ordered CdBe₂Se₁.₅Te₁.₅ (P3m1, No. 156) by MS-B86bl => computed smallest direct gap 0.794 eV
C6H6S6 (P21/c), +2.4% uniaxial strain along [010] by vdW-DF3-opt1 => computed smallest direct gap 2.365 eV
GaGeSbSe (P3m1, No. 156) by HSE06+D3(BJ) => computed smallest direct gap 0.474 eV
MgBi2O4 (C2/m), at 1.5 GPa by HSE => computed smallest direct gap 3.301 eV
ordered Cd₀.₅Zn₀.₅Se₀.₈₇₅Te₀.₁₂₅ (P3m1, No. 156), sheared by +6.75% between the [112̄0] and [0001] axes by r²SCAN => computed smallest direct gap 0.276 eV
α-MoTe₂ by HSE => computed smallest direct gap 1.396 eV; vs experiment: smallest direct gap 1.03 eV (room-temperature photoluminescence)
AlO₆ScY₂ (C2/m, No. 12) by r²SCAN => computed smallest direct gap 4.843 eV
SZn (P3m1, No. 156), at a pressure of 6 GPa by HSE => computed smallest direct gap 3.612 eV; vs experiment: SZn (sphalerite, F-43m) at ambient pressure: band gap 3.6 eV (at Γ)
ordered Hf₀.₂₅Zr₀.₂₅Ti₀.₅Se₂, 2D form, -0.5% in-plane uniaxial strain perpendicular to the shortest lattice vector by N12-SX => computed smallest direct gap 0.560 eV
Ge₃NiPt₂Zr₃ (P3m1, No. 156), in the Ti₃Pt₂NiGe₃ lattice by GGA-PBEsol => computed smallest direct gap 1.332 eV
SSe₇Sn₃Ti (P3m1, No. 156) by HSE06+D3 => computed smallest direct gap 0.968 eV
Cd6S2SeTe3 (Cm), -1% biaxial strain in the (001) plane by evGW0@r2SCAN => computed smallest direct gap 1.265 eV
CHP5O3 (Cc) by PBE0 => computed smallest direct gap 2.463 eV
C₄H₁₀N₄Se₂ (P1̄, No. 2), at a pressure of 4 GPa by HSE06+D3 => computed smallest direct gap 3.926 eV
Cs2PbBr4 (C2/m) by PBE0 => computed smallest direct gap 4.588 eV
GaAl4AsSb4 (Cm) by HSE => computed smallest direct gap 1.680 eV